First-principles data

[evGW@r²SCAN] RbLaSe2 in R-3m: calculated lowest direct band-gap energy E_dir = 4.407 eV
[LDA] SrCuTeF in P4/nmm: calculated lowest direct band-gap energy E_dir = 1.437 eV
[SG4] tetragonal PdVTa in P4mm, P = 3 GPa: DOS within ~0.2 eV of E_F = 0.900 states/eV per atom
[WC] rhombohedral HfGa2BaO6 in R-3: conduction-band effective mass = 0.40 m_e
[r2SCAN] orthorhombic Ni7PdPtFe3 in Pmmm: DOS within ~0.4 eV of E_F = 0.678 states/eV per atom, spin polarization near the Fermi level = -55.44 %, highest spin magnetic moment among all atomic sites = 3.265 Bohr magnetons
[HSE06] paraelectric barium aluminate: calculated lowest direct band-gap energy E_dir = 5.771 eV [lab value: BaAl2O4 (P63): band gap = 5.8 eV (approximate)]
[LDA] orthorhombic lead metasilicate in Pmmn, using the PbCO3 cell parameters: harmonic average of the effective mass of holes over crystal directions = 1.066 m_e
[HSE06+D3] cubic xenon in Fm-3m, P = 4 GPa: lattice parameter along the a axis = 5.561 Å, mass density = 5.071 g/cc, mean NN distance = 3.932 Å, min. Xe–1NN distance = 3.932 Å, distance from Xe to its farthest first-shell neighbor = 3.932 Å, ΔV/V = -40.59 % [lab value: Xe (fcc, Fm-3m) at ambient pressure: a = 6.35 Å (below -111.76 C), density = 3.78 g/cm³]
[r2SCAN] tetragonal niobium tetratelluride in P4/mcc, (100) in-plane biaxial strain of +1.5%, no out-of-plane cell relaxation: mean NN distance = 2.909 Å, min. Te–1NN distance = 2.905 Å, distance from Te to its farthest first-shell neighbor = 3.016 Å
[TASK] HgZn5S5Se in P3m1: conduction-band effective mass = 0.28 m_e
[r2SCAN] trigonal FeCr2 in P-3m1: E_f = 0.33 eV per atom
[r2SCAN] rhombohedral Cr6V7 in R-3m, (0001) in-plane biaxial strain of +4.5%, no out-of-plane cell relaxation: strain energy = 73.23 meV per atom, average in-plane normal stress (+ tensile, − compressive) = 18.97 GPa
[LDA] Ti3Ru2Cu in I4/mmm, I4/mmm order with 67% unlike pairs (remark: doubtful: it includes the strain energy of another functional's geometry): E_f = -0.47 eV per atom
[rVV10] orthorhombic C4H5NO3 in P212121, P = 4 GPa: average volume per atom = 7.7 Å^3/atom [lab value: C4H5NO3 (P212121) at ambient pressure: volume = 9.41 Å³/atom (133 K, diffraction)]
[HSE06+BSE] CsSrCO3F in P-6m2, -2% biaxial strain in the (11-20) plane: binding energy of the first direct exciton = 1.926 eV, RI at 589 nm (incl. excitons) = 1.700
[r²SCAN+D3(BJ)] trigonal GaIn2Se2S in P3m1, shear strain of +1.2% between the [1-100] and [0001] directions: calculated lowest direct band-gap energy E_dir = 0.980 eV
[HSE06+D3] monoclinic BiSb3S2Se2Te2 in Pm, uniaxially strained by -1.2% along [100]: calculated lowest direct band-gap energy E_dir = 0.713 eV, strain energy = 0.823 meV per atom, uniaxial stress σ (positive in tension) = -0.752 GPa
[r²SCAN+SOC] orthorhombic strontium molybdate(IV) in Imma, shear strain of +2.25% between the [100] and [001] directions (remark: doubtful): DOS within ~0.2 eV of E_F = 0.411 states/eV per atom
[AFQMC] rhombohedral Sr2SI2 in R-3m: cohesive energy = 3.969 eV per atom
[LAK] Sc2VPO8 in I-4m2, at 3 GPa: calculated lowest direct band-gap energy E_dir = 3.162 eV [lab value: ScV0.5P0.5O4 (alloy, I41/amd) at ambient pressure: band gap = 3.46 eV (295 K, diffuse reflectance)]
[r2SCAN] tetragonal Rh2BaSb2 in I4/mmm: DOS within ~0.2 eV of E_F = 0.815 states/eV per atom
[rev-vdW-DF2] tetragonal Pd5CoSi3 in I-4m2 (remark: doubtful: it includes the strain energy of another functional's geometry): E_f = -0.52 eV per atom
[MS-B86bl] ZrTiVTe6 in Cm (remark: not the ground state): calculated VBM–CBM gap = 0.00 eV
[HISS] monoclinic molybdenum tetrabromide in C2/m, uniaxial ε_[001] = +1.6%, ε_⊥ = 0: net spin moment = 0.20 μ_B/atom
[rev-vdW-DF2] monoclinic In4ScY3O12 in Pm (remark: doubtful: it includes the strain energy of another functional's geometry): E_f = -2.71 eV per atom
[HSE06] tetragonal IrBaRb2O4 in P-4m2: calculated VBM–CBM gap = 2.35 eV
[PBEsol] tetragonal ordered Sn0.5Ge0.5AuP2 in I-42m: DOS within ~0.2 eV of E_F = 0.372 states/eV per atom
[r2SCAN] monoclinic ordered Zr0.5Hf0.5WC2 in C2/m, using the ZrW2TiC4 cell parameters: mean NN distance = 2.189 Å, ⟨d⟩ from the Hf site to its 6 NNs = 2.251 Å
[HSE06] tetragonal Co2LiSbSe4 in I-42m: calculated VBM–CBM gap = 0.00 eV
[PBEsol] RhCoAl2 in Pm-3m: net spin moment = 0.04 μ_B/atom
[PBEsol] orthorhombic Sc2PSbO8 in Cmmm: conduction-band effective mass = 0.37 m_e
[r2SCAN] rhombohedral Ni4VMg3 in R-3m: DOS within ~0.2 eV of E_F = 0.744 states/eV per atom